Simulation summary

* rhombohedral Mg4ZnSe5 (R-3m): LDA volume per atom 20 Å³/atom
* WO3 (Pbcn), +0.5% uniaxial strain along [100]: CHGNet 0.3.0 (machine-learned potential) volume per atom 15 Å³/atom; vs observed: unstrained WO3 (P21/c): volume = 13.24 Å³/atom (diffraction)
* tetragonal SrRhGe3 (I4mm): r²SCAN volume per atom 20 Å³/atom
* Zr3NbN4 (Pm-3m): r²SCAN volume per atom 12 Å³/atom
* BaMgIn3 (I-4m2): PBEsol volume per atom 29 Å³/atom
* tetragonal LaScCu2O2Te2 (P4mm): PBEsol volume per atom 18 Å³/atom
* trigonal Zn4SSe3 (P3m1), -0.5% biaxial strain in the (0001) plane: r2SCAN+SOC volume per atom 22 Å³/atom
* monoclinic Pb2ZnS3 (C2/m): HSE06 volume per atom 24 Å³/atom